Simulation summary

Cu2MgSiO4 in C2/m
functional: SevenNet-l3i5 (machine-learned potential)
V/N: 10.5 Å³/atom

SnGeSi2O8 in Immm, orthorhombic
functional: DFT-PBEsol
V/N: 9.3 Å³/atom

Au5SiSb in P4/mmm, tetragonal
functional: DFT (LDA)
V/N: 17.9 Å³/atom

CuTi2Ge in P4/mmm, tetragonal, -0.5% (001) biaxial strain
functional: DFT (r2SCAN)
V/N: 14.6 Å³/atom

Ni3W in Pm-3n, cubic
functional: r²SCAN-L
V/N: 12.0 Å³/atom

TiTaNb in P3m1
functional: DFT-PBEsol
V/N: 17.2 Å³/atom

BaCsAs in P4/nmm, tetragonal
functional: DFT (r2SCAN)
V/N: 46.5 Å³/atom

Al2CO in R-3m, rhombohedral, +2.25% (10-10) biaxial strain
functional: DFT (r2SCAN)
V/N: 10.2 Å³/atom

zircon-type VLuO4
functional: DFT (r2SCAN)
V/N: 12.8 Å³/atom
measured: volume 12.80 Å³/atom (298 K, diffraction)

Hg3SSeTe in Imm2, orthorhombic
functional: DFT (r2SCAN)
V/N: 30.2 Å³/atom

Ga2In2Ba in I4/mmm, tetragonal
functional: hybrid DFT (HSE06)
V/N: 26.1 Å³/atom

AlGaB3N5 in R3m, rhombohedral, external pressure of 10 GPa
functional: PET-OMAD-S (machine-learned potential)
V/N: 7.6 Å³/atom

h-MgO in P6_3/mmc, hexagonal, -1.5% (11-20) biaxial strain
functional: TPSSh
V/N: 10.9 Å³/atom
measured: unstrained MgO (Fm-3m): volume 9.34 Å³/atom (296 K, diffraction)

LiCs2SbCl6 in Fm-3m, cubic
functional: optB88-vdW
V/N: 29.1 Å³/atom

LaCaPtAl in R3m
functional: DFT-PBEsol
V/N: 29.4 Å³/atom

Mn in R-3m, rhombohedral, +1% (0001) biaxial strain
functional: MEAM (force field)
V/N: 12.6 Å³/atom
measured: unstrained Mn (I-43m): volume 12.21 Å³/atom (298 K, diffraction)